Computed values

Gd2NCl3 (space group Pbcn); PBE+U; magnetic moment 0.00 Bohr magnetons per atom
CaLaNi2O6 (space group Fm-3m); PBE; magnetic moment 0.08 Bohr magnetons per atom
Mg3FeSi2O8 (space group Pmc21), +2.25% [010] uniaxial strain; r²SCAN; magnetic moment 0.29 Bohr magnetons per atom
PbFeCr4O8 (space group I-4m2); r²SCAN; magnetic moment 0.29 Bohr magnetons per atom
Heusler MnCo2Sb (space group Fm-3m); LAK; magnetic moment 1.50 Bohr magnetons per atom
Co2FeCd (space group Fm-3m); revPBE; magnetic moment 1.39 Bohr magnetons per atom
Heusler FeCo2Ge (space group Fm-3m), pressure: 5 GPa; LDA; magnetic moment 1.31 Bohr magnetons per atom; vs expt.: FeCo2Ge (full-Heusler, Fm-3m) at ambient pressure: saturation moment per atom = 1.425 μB
KLaFeTaO6 (space group F-43m); PBEsol (remark: doubtful: the cells may be in different spin or electronic states, so their differences needn't come from the stated change); magnetic moment 0.47 Bohr magnetons per atom
Li4FeNi3O8 (space group R-3m); PBE+U; magnetic moment 0.50 Bohr magnetons per atom
NaMn4F13 (space group I-4); PBE+U; magnetic moment 0.89 Bohr magnetons per atom
Rb2VO3F (space group Pnma); PBE+U; magnetic moment 0.00 Bohr magnetons per atom
VSSe (space group P3m1), in the MoSSe lattice; PBE+D3(BJ); magnetic moment 0.28 Bohr magnetons per atom
ScCr2Ge2 (space group P2/c); PBE; magnetic moment 0.00 Bohr magnetons per atom
MnCoFe2 (space group C2/m), sheared by +1.12% between the [100] and [010] axes; LDA; magnetic moment 0.00 Bohr magnetons per atom
SnV4O12 (space group C2); PBE+U; magnetic moment 0.00 Bohr magnetons per atom
TiAlO3 (space group R-3); PBEsol; magnetic moment 0.20 Bohr magnetons per atom
Co2PdFe (space group P21/m), biaxial ε∥ = -1.5%, (001) plane; PBEsol; magnetic moment 1.56 Bohr magnetons per atom
ZrVTe8 (space group P422); PBE; magnetic moment 0.07 Bohr magnetons per atom
ordered FeSe0.25Te0.75 (space group P4mm); PBE+D3(BJ); magnetic moment 0.98 Bohr magnetons per atom
Fe2Co3Au3 (space group P4mm); PBEsol; magnetic moment 1.32 Bohr magnetons per atom
γ′-TiCo3, pressure: 16 GPa; PBE (remark: doubtful); magnetic moment 0.00 Bohr magnetons per atom
NiPt (space group P-6m2); PBEsol; magnetic moment 0.51 Bohr magnetons per atom; vs expt.: Ni0.5Pt0.5 (alloy, Fm-3m): saturation moment per atom = 0.22 μB (average moment per atom)
TaCrN2 (space group P4/mmm), biaxial ε∥ = +3%, (001) plane; HSE06; magnetic moment 0.73 Bohr magnetons per atom
TmYAg2 (space group Fm-3m), biaxial ε∥ = +0.75%, (111) plane; PW91; magnetic moment 0.32 Bohr magnetons per atom